* VMo4Ge3 (I4/mcm), (101) surface, 10.9 Å film: DFT-r2SCAN theoretical VBM–CBM gap 0.00 eV
* Sr₂PdAg (No. 11), (010) slab, 6.9 Å thick layer: TASK theoretical VBM–CBM gap 0.00 eV
* UB₂O₆ (No. 5), nanosheet, 3 ML: HSE06+D3(BJ) theoretical VBM–CBM gap 4.72 eV
* Li₂TeCl₆ (No. 162), nanosheet, layer count 1: PBEsol+D3(BJ) theoretical VBM–CBM gap 3.02 eV
* LaCo₄B₄ (No. 86): HISS theoretical VBM–CBM gap 0.00 eV
* Pt₇AlGe₂ (No. 139), (100) slab, 7.9 Å thick layer: N12 theoretical VBM–CBM gap 0.00 eV
* BaSnS3 (P4mm): DFT-HSE06 theoretical VBM–CBM gap 0.00 eV
* Tl₂ZnSnSe₄ (No. 121), (100) slab, 8.0 Å thick layer: DFT-HSE06 theoretical VBM–CBM gap 1.63 eV
* Sc₃RhGaAl₂Sn₂ (No. 38), (010) slab, 12.0 Å thick layer: rev-vdW-DF2 theoretical VBM–CBM gap 0.00 eV
* Cu₂GeS₂Se (No. 44), (010) slab, 16.8 Å thick layer: HISS theoretical VBM–CBM gap 1.15 eV
* Co₂Ag (No. 164), (101̄1) slab, 8.9 Å thick layer: DFT-r2SCAN theoretical VBM–CBM gap 0.00 eV
* Cs₂SnHg₂Te₄ (No. 12), (010) slab, 7.0 Å thick layer: sX-LDA theoretical VBM–CBM gap 1.36 eV
* TiCu₂ (No. 194), (101̄0) slab, 12.5 Å thick layer: DFT-HSE06 theoretical VBM–CBM gap 0.00 eV
* Pd₄AgO₈ (No. 12): DFT-HSE06 theoretical VBM–CBM gap 0.00 eV
* Ir4Zn5 (I4/mmm): HSEsol theoretical VBM–CBM gap 0.00 eV
* Ti₃Cu₃S₈ (No. 166): HISS+SOC theoretical VBM–CBM gap 0.00 eV
* Ca₆HfS₈ (No. 225): evGW0@r²SCAN theoretical VBM–CBM gap 4.18 eV
* Ni₂AuAgSn₄ (No. 12), (010) slab, 10.2 Å thick layer: DFT-HSE06 theoretical VBM–CBM gap 0.00 eV
* NiSbTe (No. 198), (110) slab, 8.9 Å thick layer: DFT-HSE06 theoretical VBM–CBM gap 0.00 eV
* Mg₂Si₃O₈ (No. 12), (110) slab, 4.7 Å thick layer: DFT-HSE06 theoretical VBM–CBM gap 5.92 eV
* Ba2Pt3, (110) film, about 7 Å thick: DFT-r2SCAN theoretical VBM–CBM gap 0.00 eV
* SrBiCuS₃ (No. 63): DFT-PBEsol theoretical VBM–CBM gap 1.59 eV
* ordered InP₀.₄As₀.₆ (No. 119), (100) slab, 8.5 Å thick layer: HISS theoretical VBM–CBM gap 1.89 eV [observed: InP0.4As0.6 (alloy, F-43m): band gap 0.79 eV (film, 77 K, photoluminescence)]
* BaCaAl4Se4Te4 (C222): DFT-HSE06 theoretical VBM–CBM gap 2.87 eV